With HSE06@PBE, we obtain for Be3ZnO4 [Amm2] a calculated bandgap of 5.46 eV.
In experiments on LiInO2 (I41/amd), the optical gap is 4.0 eV (from a Tauc plot, at an unstated temperature, by diffuse reflectance, on a powder). Calculations on LiInO2 [P4/mmm] with DFT-HSE06 yield a calculated bandgap of 0.00 eV.
With DFT-PBE, we obtain for Hf3Nb5C2N6 [Amm2] (biaxial ε_∥ = +1%, (001) plane) a calculated bandgap of 0.00 eV.
With mBJ, we obtain for Rb2PtCl4 [P4/mmm] (+3% uniaxial strain along [110], other dimensions held) a calculated bandgap of 2.65 eV.
Calculations on CdZnS2 [P3m1] with HSE06@PBE yield a calculated bandgap of 2.43 eV.
As measured, SnPbO3 (Fd-3m) has a band gap of 2.8 eV (powder, UV-vis diffuse reflectance). Calculations on SnPbO3 [Amm2] with DFT (LDA) yield a calculated bandgap of 1.45 eV.
Calculations on SnGe4SSe4 [C2/m] with optB88-vdW (remark: doubtful: the gap is so narrow that the bands may be crossed or inverted) yield a calculated bandgap of 0.05 eV.
Calculations on YScInN3 [C2/m] (at 12 GPa) with DFT-PBEsol yield a calculated bandgap of 0.97 eV.
With DFT-PBEsol, we obtain for Mo3Ni3Ge2Si [P-6] a calculated bandgap of 0.00 eV.
Experiment gives unstrained La2O3 (P-3m1) a band gap of 5.4 eV. Calculations on A-lanthanum oxide (+1% [11-20] uniaxial strain) with GW (G0W0 from PBE) yield a calculated bandgap of 5.12 eV.
With LDA+U, we obtain for HfNb3O8 [C2/m] a calculated bandgap of 0.00 eV.
Calculations on Sn2SSe [Amm2] with HSE03 yield a calculated bandgap of 0.49 eV.
With HSEsol, we obtain for β-zinc metaphosphate (biaxial ε_∥ = +2%, (001) plane) a calculated bandgap of 6.71 eV.
With DFT-PBEsol, we obtain for YAs (yttrium arsenide) [Fm-3m] (using the LaAs cell parameters) a calculated bandgap of 0.00 eV.
With DFT-PBEsol, we obtain for BaSrRuO4 [I4mm] (biaxial ε_∥ = -1%, (001) plane) a calculated bandgap of 0.00 eV.
Calculations on Ca2RuNbO6 [I4/m] (using the Sr2RuNbO6 cell parameters) with DFT-PBE yield a calculated bandgap of 0.00 eV.